DFT results

r2SCAN gives orthorhombic MgZr₂O₅ in Cmcm a lattice thermal conductivity along the a axis at 600 K from the Boltzmann transport equation with r2SCAN of 5.08 W m-1 K-1, a BTE-calculated b-direction phonon thermal conductivity κ_ph at 600 K in r2SCAN of 4.01 W m-1 K-1, a r2SCAN BTE lattice thermal conductivity along c at 600 K of 4.84 W m-1 K-1, a MFP below which phonons contribute 50% of κ_lat at 600 K (r²SCAN, BTE) of 31.6 nm, an isotope-pure κ_ph at T = 600 K, averaged over directions (BTE, r2SCAN) of 4.65 W m-1 K-1 and a four-phonon contribution to the total scattering rate of heat-carrying phonons at 600 K (BTE, r2SCAN) of 13.9 %. r2SCAN predicts that CeHf3O8 in P-1 has a lattice thermal conductivity along the a axis at room temperature from the Boltzmann transport equation with r2SCAN of 3.34 W m-1 K-1, a BTE-calculated b-direction phonon thermal conductivity κ_ph at room temperature in r2SCAN of 3.53 W m-1 K-1, a r2SCAN BTE lattice thermal conductivity along c at room temperature of 2.95 W m-1 K-1, a MFP below which phonons contribute 50% of κ_lat at room temperature (r²SCAN, BTE) of 12.9 nm, an isotope-pure κ_ph at room temperature, averaged over directions (BTE, r2SCAN) of 3.29 W m-1 K-1 and a four-phonon contribution to the total scattering rate of heat-carrying phonons at room temperature (BTE, r2SCAN) of 7.9 %. r2SCAN predicts that trigonal CsV₂I₆ in P3̄1m (remark: the magnetic order is undecided) has a magnetization M of 0.56 μB/atom. linear response in r2SCAN predicts that orthorhombic ScCu₂ in Imma has a λ_ep of 0.55. r2SCAN predicts that Ni5Sn in C2/m has a compression modulus of 188 GPa. r2SCAN predicts that tetragonal Li₃Mg₄Ni in P4/mmm has a magnetization M of 0.00 μB/atom. HSE06+D3 gives rhombohedral InSnTe in R3̄m (temperature: 300) a lattice thermal conductivity (LTC) along the highest-LTC direction, HSE06-BTE, 300 K of 6.27 W m-1 K-1, a Tr(κ_L)/3 of the isotope-pure crystal at room temperature from the phonon Boltzmann equation with HSE06 of 4.82 W m-1 K-1, a four-phonon scattering fraction for heat-carrying phonons at room temperature (BTE, HSE06) of 15.3 %, a mean free path above which phonons carry half of the heat at room temperature (Boltzmann transport, HSE06) of 67.4 nm, an a-axis lattice thermal conductivity at room temperature (BTE, HSE06) of 6.27 W m-1 K-1 and a b-axis lattice thermal conductivity at room temperature (HSE06, phonon BTE) of 6.27 W m-1 K-1. r2SCAN gives tetragonal MgFeAl₅ in P4/mmm a compression modulus of 84 GPa. r2SCAN gives trigonal Li₂Ni₃Zn₄ in P3̄m1 a shear modulus G of 42 GPa and a Young's modulus of 113 GPa. a device simulation on DFT inputs predicts that cubic Zn₂Ge₃O₈ in P4₃32 (wavelength: 248, thickness: 2000, diameter: 80, bias: 5, gap: HSE06, bands: semilocal, electron mobility: 70) (remark: with an input set by hand) has an electron mobility in the photodiode of 70.0 cm²/Vs. Boltzmann equation in PET-OMat, on a structure that the potential relaxed and DFT didn't predicts that tetragonal CrTiSbO₆ in P4₂nm (temperature: 300, grain: 50) (remark: without scattering by spins) has a direction-averaged lattice thermal conductivity at room temperature from the phonon BTE with a machine-learning interatomic potential of 15.03 W m-1 K-1, a κ_ph at room temperature along the most thermally conductive direction, from the BTE using a machine learning potential (MLP) of 16.16 W m-1 K-1, a phonon thermal conductivity κ_ph in the direction where it is lowest, from the Boltzmann equation with an ML potential at room temperature of 14.46 W m-1 K-1, a ratio of largest to smallest principal lattice thermal conductivity at room temperature from the phonon Boltzmann equation with a machine-learnt potential of 1.12, an average isotopically pure lattice thermal conductivity at room temperature (BTE, machine-learning potential) of 15.12 W m-1 K-1 and a lattice thermal conductivity κ_a at room temperature (Boltzmann transport, ML potential) of 14.46 W m-1 K-1. r2SCAN predicts that monoclinic NaCa₂OsO₆ in P2₁/c has a ρ of 5.22 g/cc, an E_hull (compound itself excluded from the hull) of -21 meV atom⁻¹, an atomization energy per atom of 5.22 eV/atom and a density of states at the Fermi level of 0.16 per eV per atom. r2SCAN predicts that trigonal Ti₆ON₂ in P3̄1m has a compression modulus of 193 GPa. r2SCAN predicts that Nd3Cu4Si4 in Immm has an intrinsic resistivity at 300 K of 31.4 micro-ohm cm. anisotropic Eliashberg theory in r2SCAN gives tetragonal Ti₂TcIn in P4/mmm an anisotropic Eliashberg Tc with the r2SCAN functional (incl. SOC correction, if any) of 0.0 K. r2SCAN predicts that the (011̄2) surface plane of rhombohedral ScVNi₂Sn₂ in R3m (non-spin-polarized) (remark: may be polar) has a γ_surf of 1.68 J/m^2. r2SCAN+U gives PdNb2O6 in C2/c a magnetization M of 0.00 μB/atom. r2SCAN gives the (101̄4) surface plane of rhombohedral PrAgAl₂ in R3̄m a work function Φ of 3.30 eV. r2SCAN predicts that YMg4Pd in Pmma has a ρ of 3.61 g/cc, an E_hull (compound itself excluded from the hull) of 19 meV atom⁻¹, an atomization energy per atom of 2.86 eV/atom and a density of states at the Fermi level of 0.52 per eV per atom. HSE06 gives trigonal In₂TeO₆ in P321 an electronic dielectric constant of 3.78, a lowest optical phonon frequency ω_opt(Γ) of 103 1/cm and a top of the phonon spectrum at Γ with the LO–TO correction applied of 790 1/cm. a thermal average over PBEsol's bands (fitted to HSE06's, with spin-orbit coupling) gives Rb3Ag3As2 in R-3m a conductivity effective mass of holes from the HSE06 band structure of 1.173 m_e. In experiments on Bi2Ga4O9 (Pbam), the volume is 11.52 Å³/atom (293 K, diffraction). r2SCAN gives Bi2Ga4O9 in Pbam an average volume per atom of 13.0 Å³ per atom. HSE06 gives rhombohedral Ba₃Ru₂O₉ in R3̄c a calculated direct gap E_g^dir of 1.12 eV. r2SCAN+rVV10 gives rhombohedral Y₆TeO₁₂ in R3̄ a max. AOFM for longitudinal acoustic waves of 0.237 10⁻¹⁵ s³/kg, a maximum n⁷p²/(ρv) for Brillouin scattering of 21.5 10⁻⁹ m² s/kg, a pressure derivative of the average refractive index (dn/dP) of 0.41 10⁻³ per GPa and a maximum stress-optic coefficient of 4.50 per TPa. r2SCAN gives cubic Pd₂MnIn in Fm3̄m an average volume per atom of 16.2 Å³ per atom. r2SCAN gives the (011̄3) surface plane of trigonal Ta₃Cr₈Al in P3m1 (non-spin-polarized) a γ_surf of 3.24 J/m^2. HSE06 gives monoclinic Ca₃Pr₂Pb₄ in P2₁/c (remark: 4f levels left out) a calculated electronic band gap of 0.00 eV. In the lab, WO3 (P21/c) shows an electronic permittivity of 5 (300 K). r2SCANh gives α-WO₃ in P4/nmm an electronic dielectric constant of 5.33, a lowest optical phonon frequency ω_opt(Γ) of -177 1/cm and a top of the phonon spectrum at Γ with the LO–TO correction applied of 1077 1/cm. Experimentally, Cu3PS4 (Pmn21) has a volume of 17.52 Å³/atom (diffraction). r2SCAN+rVV10 gives Cu3PS4 in Pmn21 an average volume per atom of 16.9 Å³ per atom. r2SCAN+U predicts that triclinic CaFeV(P₂O₇)₂ in P1 has a shear modulus G of 37 GPa and a Young's modulus of 92 GPa. r2SCAN predicts that the (221) surface of ZrIr in Pm-3m has a γ_surf of 1.52 J/m^2. r2SCAN gives the (100) surface of Sr3GeO5 in I4cm a γ_surf of 0.98 J/m^2.